formula & symmetry & system & theory & cell volume per atom [Å³/atom] & expt. \\
\hline
Ca$_3$IrO$_6$ & Fm-3m, #225 & - & MACE-MPA-0 (machine-learned potential) & 13.9 & - \\
Co$_6$HfNbSi$_6$Ti & Fmm2, #42 & - & r²SCAN & 12.7 & - \\
Sb$_2$SiZr$_6$ & P-62m, #189 & - & PBEsol & 21.1 & - \\
SrLa2PbO6 & R-3 & - & LAK & 17.1 & - \\
cadmium silicon phosphide chalcopyrite & - & -0.8% [110] uniaxial strain & r²SCAN & 21.2 & - \\
Ca7Bi3O2 & I4/mmm & - & LDA & 23.5 & - \\
Fe$_2$PdTi$_3$ & P4/mmm, #123 & biaxial ε$_∥$ = +1%, (001) plane & PBEsol & 13.4 & - \\
CdO$_{10}$V$_4$ & Amm2, #38 & - & PBEsol & 14.7 & - \\
Fe$_2$Ga & P-3m1, #164 & - & r²SCAN & 12.4 & - \\
MgHg4Zn2Te7 & Imm2 & - & SevenNet-l3i5+D3(BJ) (machine-learned potential) & 32.8 & - \\
Co$_2$FePt$_5$ & Imma, #74 & - & PBEsol & 13.7 & - \\
CsHgScCl6 & P312, #149 & - & SCAN & 33.8 & - \\
ordered Mg$_{1.5}$Zn$_{0.5}$PbS$_2$Se & P1, #1 & - & PET-OMAD-S (machine-learned potential) & 25.9 & - \\
Cs4NaLiB2P4 & Cm & - & r2SCAN+rVV10 & 30.0 & - \\
AsMgNi$_5$ & P4/mmm, #123 & - & rMS-RPBEl & 12.4 & - \\
RbTe & Pbam, #55 & - & r²SCAN & 40.3 & - \\
FeCo2Ge4 & C2/m & +2.4% biaxial strain in the (001) plane & PBEsol & 14.6 & - \\
chromium nitride & I4/mmm, #139 & - & MACE-MPA-0 (machine-learned potential) & 8.7 & CrN (Fm-3m): volume 8.92 Å³/atom (diffraction) \\
ordered Ge$_{0.5}$Sn$_{0.25}$Si$_{0.25}$P & I-4, #82 & - & r²SCAN & 21.0 & - \\
Ba$_3$O$_6$OsSb$_2$ & P-3m1, #164 & - & PBEsol & 16.7 & - \\
Mn4Co8ZnIn3 & Pm-3m & -0.5% biaxial strain in the (110) plane & PET-OMat-S (machine-learned potential) & 12.7 & - \\
tin & Cmcm, #63 & biaxial ε$_∥$ = -3%, (001) plane & r2SCAN+D3(BJ) & 36.1 & unstrained Sn (I41/amd): volume 27.05 Å³/atom (diffraction) \\
NbSe$_4$Sn & C2/m, #12 & - & rev-vdW-DF2 & 25.3 & - \\
La6As2SbBi3 & C2/m & - & PET-MAD-S 1.6 (machine-learned potential) & 33.8 & - \\